DFT results

| Crystal | Symmetry | Case | Functional | Remark | Result | measured |
|---|---|---|---|---|---|---|
| beta-HgS | #216 | -0.5% uniaxial deformation along [001] | SCAN | - | strain energy per atom 0.051 meV atom⁻¹; uniaxial tensile stress (negative in compression) -0.094 GPa | - |
| hexagonal diamond (C) | - | - | hybrid DFT (HSE06) | - | calculated energy gap 4.56 eV | C (diamond, Fd-3m): band gap = 5.47 eV (undoped) |
| CuZrY | #129 | - | DFT-LDA | - | calculated energy gap 0.00 eV | - |
| GaIr2Sr2Si | #99 | - | DFT (PBEsol) | - | electronic density of states near the Fermi level (within about 0.4 eV) 0.479 states/eV per atom | - |
| ZnRbP | #129 | - | DFT (PBEsol) | - | lowest zone-centre optic mode frequency (negative when imaginary) 46.55 1/cm | - |
| In2Bi2S5O | #1 | -1.5% (010) biaxial strain | DFT (PBEsol) | - | calculated minimum direct energy gap 1.635 eV | - |
| ordered Sc0.75Al0.25N | #38 | - | DFT (r2SCAN) | - | Γ-point frequency of the computational cell's topmost phonon branch 726.5 1/cm | - |
| Al2Co3Si | #123 | - | SevenNet-0 (machine-learned potential) | without LO-TO splitting | highest optical phonon frequency at Γ 363 1/cm | - |
| hcp Al | #194 | -0.8% uniaxial deformation along [0001] | vdW-DF2 | - | lowest zone-centre optic mode frequency (negative when imaginary) 122.0 1/cm | - |
| AuBiF4 | I41/amd | - | DFT (r2SCAN) | - | orientationally averaged electronic relative permittivity εr,∞ 3.592; n∞ (orientational average) 1.895; signed birefringence (nε − nω) 0.005 | - |
| TiNb5CN5 | #156 | - | PET-OMat-S (machine-learned potential) | - | mean atomic volume 11.0 Å³ per atom | - |
| MoTiN | #157 | - | DFT (PBEsol) | - | heat of formation -1.07 eV atom⁻¹ | - |
| ZrSi2C3 | #44 | +1.5% uniaxial deformation along [010] | PET-OMAD-S (machine-learned potential) | - | lowest zone-centre optic mode frequency (negative when imaginary) 177.4 1/cm | - |
| InCu5 | #12 | - | mTASK | - | calculated energy gap 0.00 eV | - |
| SnNiSc | #216 | - | MACE-MPA-0 (machine-learned potential) | - | heat of formation -0.62 eV atom⁻¹ | - |
| HfPtSe3Te | P3m1 | +1.5% biaxial strain in the (0001) plane | HSEsol | - | calculated energy gap 0.29 eV | - |
| MgSiP2O8 | C2/m | - | DFT (PBEsol) | - | static εr 9.2 | - |
| rock-salt SrO | Fm-3m | -1.6% biaxial strain in the (001) plane | PET-OMat-S (machine-learned potential) | - | mean atomic volume 17.2 Å³ per atom | unstrained SrO (Fm-3m): volume = 17.18 Å³/atom (diffraction) |
| Y3MgO | #47 | - | DFT (r2SCAN) | - | volumetric mass density 4.373 g/cm³; mean distance to the closest neighbouring atom 2.613 Å; lattice parameter along the a axis 3.578 Å; b-axis lattice constant 4.709 Å; c 6.918 Å; Y-site bond length averaged over the 2 nearest neighbours 2.418 Å | - |
| Cu3Ni2Al | #191 | - | PET-OMat-S (machine-learned potential) | - | modulus of rigidity (Hill average) 57.57 GPa; E_VRH 152.4 GPa; elastic stiffness coefficient c11 231.8 GPa; elastic stiffness coefficient c12 127.1 GPa; elastic stiffness coefficient c13 76.24 GPa; elastic stiffness coefficient c33 272.2 GPa | - |
| CdNaRbTe2 | #119 | - | r2SCAN+D4 | - | heat of formation -0.95 eV atom⁻¹ | - |
| Bi2Ru3Ti2 | #160 | lattice parameters set to Ti2Ru3Sb2 values | PET-MAD-S 1.6 (machine-learned potential) | - | lowest zone-centre optic mode frequency (negative when imaginary) 94.78 1/cm | - |
| CuAl4InO8 | R3m | - | r2SCAN+D3(BJ) | - | calculated energy gap 0.87 eV | - |
| Pd3In | P63/mmc | - | PET-MAD-S 1.6 (machine-learned potential) | - | elastic stiffness coefficient c44 36.44 GPa; νH 0.358; aggregate compressional wave velocity VP 4.135 km s⁻¹; vt (polycrystal) 1.946 km s⁻¹; Debye temperature from elastic constants 258.7 K | - |